With rev-vdW-DF2, we obtain for Pb2NiN2 [I4/mmm] (at 12 GPa) a cell volume per atom of 14.7 A^3/atom.
With PBE, we obtain for LiScMn2O4 [Pmmm, orthorhombic] a mean density of states in a window of roughly ±0.4 eV centred on E_F of 0.288 states/eV per atom and a largest on-site spin moment of 2.883 Bohr magnetons.
Calculations on BaCa2Ti3O9 [Cmmm, orthorhombic] (pressure: 6 GPa) with LDA yield a cell volume per atom of 11.2 A^3/atom.
With RPBE, we obtain for NiTi [P21/m] a theoretical energy band gap of 0.00 eV. In experiments on NiTi (P21/m), the band gap is 0 eV (martensite, metallic, no gap).
Calculations on ordered ScTa0.5Nb0.5O4 [Immm, orthorhombic] with r2SCAN yield a formation energy of -3.41 eV/atom.
Calculations on ordered In0.5Ga0.5As [P3m1, trigonal] with PBE yield a formation energy of -0.26 eV/atom.
Calculations on ordered Cd0.5Zn0.5Se [P6_3mc, hexagonal] with PET-MAD-S 1.6 (machine-learned potential) yield a formation energy of -0.79 eV/atom.
With PBEsol, we obtain for NaInF4 [R-3m, rhombohedral] a cell volume per atom of 12.8 A^3/atom.
With PBE+U, we obtain for Gd2Fe14Zn3C2 [C2/m, monoclinic] a length of lattice vector a of 9.732 angstrom, a b lattice parameter of 8.648 angstrom, a c-axis lattice parameter of 6.497 angstrom and an interaxial angle β in the conventional cell of 98.70 degrees.
Calculations on phosphorus pentaselenide [Fdd2, orthorhombic] (biaxial ε_∥ = +2.4%, (100) plane) with HSE06 yield a theoretical direct gap E_g,dir of 1.353 eV.
Calculations on In3AlP4 [Amm2] (-2% uniaxial strain along [010]) with PBE yield a theoretical direct gap E_g,dir of 0.959 eV. When In3AlP4 (alloy, P63mc) is measured, the band gap is 2.05 eV (nanostructure, 300 K, cathodoluminescence).
Calculations on MnCoNiGe [F-43m] with PBE yield a mean density of states in a window of roughly ±0.2 eV centred on E_F of 0.901 states/eV per atom, a Fermi-surface average of v_F of 3.003 10⁵ m/s, a spin polarization near the Fermi level of -45.66 % and a largest on-site spin moment of 3.198 Bohr magnetons.